Sc₂GeSe in P6₃/mmc was studied in r2SCAN meta-GGA (remark: without LO-TO splitting), where its top zone-centre optical mode equals 298 cm⁻¹. Within DFT (PBEsol), Bi3PS2 in Immm is found to have an average DOS within approximately ±0.2 eV of the Fermi level of 0.456 states/eV per atom. Pb₂SiGe₂ in Cm was studied in r2SCAN meta-GGA, where its elastic-constant Debye temperature TD equals 210.5 K. D03 GaFe₃ (at 6 GPa) was studied in r2SCAN meta-GGA, where its cell parameter a equals 5.729 Å, its mass per unit volume equals 8.381 g/cm3, its mean nearest-neighbour distance equals 2.481 Å, its shortest bond length from Ga to its first coordination sphere equals 2.481 Å, its largest Ga–ligand distance in the first coordination shell equals 2.481 Å and its relative volume change equals -3.331 %. In the lab, GaFe3 (Fm-3m) at ambient pressure shows a = 5.812 Å. Within r2SCAN meta-GGA, RuTaSb in F-43m ([001] axis strained uniaxially by +1.2%) is found to have a calculated bandgap of 0.81 eV. Within DFT (PBEsol), Rh₃La₂Ge in R-3m is found to have a resistivity ρ at 300 K of 28.5 μΩ·cm. Within r2SCAN meta-GGA, Au₂LaSrSb₂ in P-3m1 is found to have a calculated bandgap of 0.00 eV. InAgTe₂ in I-42m (+1% (110) biaxial strain, out-of-plane dimension fixed) was studied in evGW0@r²SCAN, where its calculated lowest direct band-gap energy E_dir equals 1.921 eV. As measured, unstrained InAgTe2 (I-42d) has a smallest direct gap of 1.12 eV (300 K, absorption). SnAgBaNaTe₄ in I-4 was studied in DFT (PBEsol), where its E_f equals -0.68 eV/atom. Within DFT (PBEsol), NbHfC₂ in Pmmn (remark: without LO-TO splitting) is found to have a top zone-centre optical mode of 650 cm⁻¹. Within r2SCAN meta-GGA, IrW in P4/mmm is found to have a bulk modulus K of 362 GPa. Nb₆CN₅ in P-31m was studied in PET-MAD-S 1.6 (machine-learned potential), where its bulk modulus K equals 257 GPa. Within SevenNet-0+D3(BJ) (machine-learned potential), LaSeCl in F-43m is found to have a bulk modulus K of 61 GPa. Within r2SCAN meta-GGA, ZrS in P4/nmm (under biaxial strain of -1% in the (001) plane) is found to have a mean atomic volume of 17.8 Å^3/atom. As measured, unstrained ZrS (P4/nmm) has a volume of 19.88 Å³/atom (diffraction). CdLi₂I₄ in I-42m was studied in HSE06 hybrid DFT, where its lowest zone-centre optic mode frequency (negative when imaginary) equals 37.61 cm⁻¹. Within DFT (PBEsol), NbGaO₄ in I-4 is found to have an E_f of -2.29 eV/atom. RhPt₅ in P4/mmm was studied in DFT (PBEsol), where its C33 equals 377.9 GPa, its C44 equals 93.97 GPa, its direction-averaged Drude plasma frequency equals 7.267 eV, its basal-plane Drude plasma energy ħω_p equals 7.530 eV, its unscreened plasma frequency along c equals 6.709 eV and its mean ρ0 × λ over crystal directions equals 4.356 10⁻¹⁶ Ω m². Al₄Pt₃Co in R3 (at 6 GPa) was studied in PBEsol+DMFT, where its maximum long-time d-shell magnetic moment in the paramagnetic phase equals 0.464 μ_B, its largest unscreened (instantaneous) d-shell local moment equals 1.390 μ_B and its mass enhancement factor equals 1.413. CsCl-type CoSi in Pm-3m ([001] axis strained uniaxially by +1%) was studied in PBEsol+SOC, where its calculated bandgap equals 0.00 eV. trigonal BaSi₂ (-2.25% (11-20) biaxial strain, out-of-plane dimension fixed) was studied in DFT (PBEsol), where its average DOS within approximately ±0.2 eV of the Fermi level equals 0.385 states/eV per atom, its average Fermi velocity equals 5.823 10⁵ m/s, its direction-averaged Drude plasma frequency equals 4.300 eV, its strain energy Es equals 10.93 meV/atom and its average in-plane stress (tensile positive) equals -3.358 GPa. Within DFT (PBEsol), AlIn₃NSb₃ in Cm (remark: without LO-TO splitting) is found to have a top zone-centre optical mode of 755 cm⁻¹. Within DFT (PBEsol), BaSrBi2O2Te3 in Cm (remark: doubtful) is found to have a harmonic mean of the directional hole effective masses of 0.286 m_0. corundum V₂O₃ in R-3c (under biaxial strain of -1% in the (11-20) plane) was studied in PBEsol+DMFT, where its maximum long-time d-shell magnetic moment in the paramagnetic phase equals 1.069 μ_B, its largest unscreened (instantaneous) d-shell local moment equals 1.879 μ_B and its mass enhancement factor equals 2.996. Sc₃N₂ in P-3m1 (+1.5% (0001) biaxial strain, out-of-plane dimension fixed) was studied in DFT (PBEsol), where its calculated bandgap equals 0.00 eV.